Calculated properties

## LuYAl2O6 (P4/mmm)
r²SCAN+rVV10 results
remark: doubtful: it includes the strain energy of another functional's geometry
E_form: -3.61 eV/atom

## orthorhombic NbTa2AsO10 (Amm2, no. 38)
GGA-PBE results
E_form: -2.29 eV/atom

## cubic PtSi (Pm-3m, no. 221)
r²SCAN results
E_form: -0.14 eV/atom
experiment: PtSi (Pnma): formation enthalpy -0.62 eV/atom (298.15 K)

## Ge3Sn (R3m)
GGA-PBEsol results
remark: doubtful: it includes the strain energy of another functional's geometry
E_form: 0.06 eV/atom

## GaMo2C MAX phase (P63/mmc, no. 194)
revTPSS results
E_form: -0.21 eV/atom

## orthorhombic Fe2DySiC (Cmcm, no. 63)
GGA-PBE results
E_form: -0.54 eV/atom

## cubic MnCd2SiO6 (Fm-3m, no. 225)
GGA-PBEsol results
remark: not the ground state
E_form: -1.60 eV/atom

## orthorhombic InB2N3 (Cmcm, no. 63)
rev-vdW-DF2 results
E_form: -0.38 eV/atom

## trigonal MoWTa (P3m1, no. 156)
MACE-MPA-0 (machine-learned potential) results
E_form: -0.10 eV/atom

## ScAlN2 (P3m1)
PET-OMat-S+D3(BJ) (machine-learned potential) results
E_form: -1.59 eV/atom

## hexagonal Pb3La5 (P63/mcm, no. 193)
GGA-PBE results
E_form: -0.57 eV/atom
experiment: formation enthalpy -0.7458 eV/atom (direct isoperibol calorimetry)

## WCo5 (Pmmm)
MACE-MPA-0 (machine-learned potential) results
E_form: 0.08 eV/atom